First-principles data

Ga2AlP3 in I-4m2, (100) surface, 3.9 Å film by DFT (PBEsol) → surface energy 0.74 J/m²
molybdenum iron boride MoFe2B4 in Immm, No. 71 by DFT (PBEsol) → lattice parameter a 2.960 Å, lattice constant b 3.060 Å, lattice constant c 12.49 Å, D_calc 7.363 g/cm3, mean nearest-neighbour (NN) spacing 1.930 Å, shortest interatomic distance 1.778 Å; vs experiment: a = 2.987, b = 3.097, c = 12.75 Å (single crystal, 293 K, single-crystal X-ray diffraction, on the paper's own axes)
yttrium scandium indium nitride YScInN3 in Pmmm, No. 47, neutral Sc vacancy, relative to the pure elements, supercell of 24 atoms by DFT (PBE) → E_form 8.32 eV
zirconium boride ZrB2, slab cut parallel to the (11-20) plane, ~9 Å thick, outermost Zr replaced by Ti by DFT-LDA → mean nearest-neighbour (NN) spacing 1.974 Å, thickness between the outermost atoms 7.626 Å, d_NN between a substituted site and the rest of the film 2.403 Å
hafnium zirconium titanium nitride HfZrTi2N4 in I4/mmm, No. 139, Mo dopant on a Hf site, substituted fraction x = 1/4 by DFT (PBEsol) → lattice parameter a 4.379 Å, lattice constant c 8.735 Å, avg. dopant–NN distance (6 neighbors) 2.190 Å, ΔV_atom/V_atom -1.011 %
Cs2BrCl in R-3m by DFT (PBE) (remark: doubtful: it includes the strain energy of another functional's geometry) → enthalpy of formation -1.92 eV per atom
ordered Mo0.5W0.5Te2, two-dimensional structure by r2SCAN meta-GGA → valence band maximum below the vacuum level 4.95 eV
Mn-Fe-Ni compound MnFeNi2 in Pmmm, No. 47 by DFT (PBE) → D(E) averaged from about 0.2 eV below to about 0.2 eV above E_F 0.860 states/eV per atom, electron spin polarization in an energy window around E_F -49.67 %, maximum site-projected spin moment 3.332 Bohr magnetons